Computed values

Ca2HoO6Ta (space group P21/c, monoclinic)
functional: HSE06 hybrid DFT
remark: 4f levels left out
calculated E_g: 5.70 eV

Lu2Si2O7 (space group C2/m), temperature: 300
functional: Boltzmann equation in r²SCAN
average lattice thermal conductivity at 300 K (r2SCAN): 9.24 W/(m·K)
lattice thermal conductivity along the least conductive direction at 300 K (BTE, r2SCAN): 7.26 W/(m·K)
highest-to-lowest directional ratio of lattice thermal conductivity κ_l at 300 K obtained by solving the BTE with r2SCAN force constants: 1.56
mean relative spectral width of the phonon modes at 300 K from Boltzmann transport theory at the r²SCAN level: 1.65 %
off-diagonal share of the lattice thermal conductivity at 300 K from r2SCAN Boltzmann transport: 2.43 %
experiment: thermal conductivity 8.7 W/(m K) (polycrystal, 295 K, steady-state thermoreflectance)